Simulation summary

We ran HSE on AlFeBi2O6 (R3, No. 146) ([1-100] axis strained uniaxially by -1.2%) (remark: not the ground state; doubtful: the step to a band edge, which was taken from another method's bands, may not hold here) and found that its calculated E_g is 3.1 eV.
We ran HSE06@PBE on SnZnO2 (P4/nmm, No. 129) and found that its calculated E_g is 1.8 eV.
When CsCl-type LaHg (Pm-3m) (-1.5% biaxial strain in the (001) plane) is calculated with r2SCAN+D4, the calculated E_g is 0.0 eV.
Experiment gives NaCl (Fm-3m) at ambient pressure a band gap of 8.8 eV (single crystal, approximate, from Wannier-Mott exciton series limit). We ran GW (G0W0 from PBE) on rock-salt NaCl (at a pressure of 1 GPa) and found that its calculated E_g is 8.3 eV.
We ran PBE0@PBE on a sheet of In2SeS and found that its calculated E_g is 2.9 eV.
When 1T-CrTe2 (P-3m1) is calculated with r²SCAN, the calculated E_g is 0.0 eV.
As measured, In5P2As3 (alloy, F-43m) has a band gap of 0.79 eV (film, 77 K, photoluminescence). We ran HSE on In5P2As3 (Imm2, No. 44) and found that its calculated E_g is 0.7 eV.
We ran GGA-PBEsol on Pb6S3Se2Te (P4/mmm) (at 2 GPa) and found that its calculated E_g is 0.0 eV.
Experimentally, Ti2SrBaO6 (alloy, Pm-3m) has a band gap of 3.46 eV (film, optical absorption edge). When Ti2SrBaO6 (Fm-3m, No. 225) is calculated with DFT-LDA, the calculated E_g is 1.8 eV.
We ran PBE0 on berthierite (FeSb2S4) (remark: doubtful) and found that its calculated E_g is 2.1 eV.
We ran revTPSS on Cd2LaSbO6 (R-3) and found that its calculated E_g is 2.0 eV.
We ran r²SCAN on Sn2Sr3O7 (I4/mmm, No. 139) and found that its calculated E_g is 3.0 eV.